With PBEsol+DMFT, we obtain for NbIrCo4 in F-43m a largest persistent d-electron local moment in the paramagnet of 0.612 Bohr magnetons, a largest instantaneous d-shell magnetic moment of 1.740 Bohr magnetons and a quasiparticle mass renormalization of 1.819.
Calculations on L12 NbRu3 in Pm-3m (+2% uniaxial strain along [001], other dimensions held) with PBEsol yield a lowest optical phonon frequency at Γ (imaginary shown as negative) of 133.1 cm⁻¹.
Calculations on CuAl2Se4 in I-42m, tetragonal with PBEsol yield a formation enthalpy of -0.59 eV per atom.
With MACE-MPA-0 (machine-learned potential), we obtain for In2Al4P3Sb3 in P3m1, trigonal a cell volume per atom of 26.6 Å3/atom.
Calculations on TiIrPtNi in Pmmm with PET-OMat-S (machine-learned potential) yield a formation enthalpy of -0.71 eV per atom.
With MACE-MPA-0 (machine-learned potential), we obtain for RuCu3Al4 in P4/mmm, tetragonal a second-order elastic constant C44 of 78.48 GPa, an isotropic Poisson ratio (VRH) of 0.310, an aggregate compressional wave velocity V_P of 5.965 km/s, a polycrystalline transverse sound velocity of 3.128 km/s and a Debye temperature (elastic) of 439.7 K.
Calculations on NbVRe2 in Fm-3m, cubic with rev-vdW-DF2 yield a density of states N(E) averaged over approximately E_F ± 0.2 eV of 0.405 states/eV per atom and an average electron speed at the Fermi level of 3.892 10⁵ m/s.
Calculations on MgPtSi in P4/nmm, tetragonal with r²SCAN yield a theoretical energy band gap of 0.00 eV. Experimentally, MgPtSi (phase not stated) has a band gap of 0 eV (a metal, no gap).
With r²SCAN, we obtain for magnesium oxide in R3m, rhombohedral a formation enthalpy of -2.85 eV per atom. Experimentally, MgO (Fm-3m) has a formation enthalpy of -601.7 kJ/mol (298.15 K, coarse-grained).
Calculations on germanium carbide in P42/mnm, tetragonal with r2SCAN+D3(BJ) yield a static dielectric constant κ of 10.3.
With PBEsol, we obtain for Fe6Ga3AlV2 in Immm, orthorhombic a density of states N(E) averaged over approximately E_F ± 0.4 eV of 0.888 states/eV per atom, a spin polarization around the Fermi energy of -24.82 %, a G_Hill of 118.5 GPa, a polycrystalline Young's modulus (Hill) of 303.1 GPa, a highest Gamma-point phonon wavenumber of the calculated cell of 369.1 cm⁻¹ and a maximum site-projected spin moment of 0.287 Bohr magnetons.
With GAM, we obtain for Li2TlAsBr6 in R-3, rhombohedral a formation enthalpy of -1.00 eV per atom.
With rSCAN, we obtain for PtSiO3 in C2/m (remark: doubtful) a directionally averaged hole effective mass (harmonic mean) of 2.804 m₀.
Calculations on CaZnCN in P4/nmm, tetragonal with MACE-MPA-0 (machine-learned potential) yield a formation enthalpy of -0.31 eV per atom.
Calculations on Be3CdS3Se in R3m, rhombohedral with PBEsol yield a compression modulus of 78 GPa.
Calculations on calcium metasilicate in Imma, orthorhombic with HSE06 yield a theoretical energy band gap of 6.04 eV.
With optB88-vdW, we obtain for MgLaCu2 in Fm-3m, cubic a lowest optical phonon frequency at Γ (imaginary shown as negative) of 49.66 cm⁻¹.
Calculations on MgTlBi in F-43m, cubic with HSEsol yield a cell volume per atom of 29.1 Å3/atom.
With HSE06, we obtain for Ca3Y2ScPt6 in C2, monoclinic a density of states N(E) averaged over approximately E_F ± 0.4 eV of 0.373 states/eV per atom and a formation energy referenced to the Amm2 phases of CaYPt2 and CaScPt2 of 3.465 meV atom⁻¹.
With r²SCAN, we obtain for TiNb2WP4 in Pmm2 a calculated density of 7.314 g/cc, an average nearest-neighbor distance ⟨d_NN⟩ of 2.497 Å, a unit-cell parameter a of 3.291 Å, a b of 3.303 Å, a lattice parameter c of 11.31 Å and an avg. NN distance at the Ti site (6 neighbors) of 2.495 Å.
With HSE06, we obtain for barium peroxide in Immm, orthorhombic (remark: without LO-TO splitting) an ω_max(Γ) of 930 cm⁻¹. When BaO2 (I4/mmm) is measured, the highest zone-centre phonon is 843 cm⁻¹ (powder, Raman).
Calculations on titanium aluminide in Pmma, orthorhombic with r²SCAN yield an electron-phonon resistivity at 300 K of 29.7 μΩ cm. Measurements on TiAl (phase not stated) find a resistivity of 48.5 μΩ cm (fused sample).
Calculations on delafossite copper indium oxide (under +2.4% shear between [0001] and [1-100]) with r²SCAN yield an E_strain of 0.462 meV atom⁻¹ and a shear stress σ_s of 0.451 GPa.
Calculations on SrCa3Sb8 in Cm, monoclinic with vdW-DF-cx yield a formation enthalpy of -0.71 eV per atom.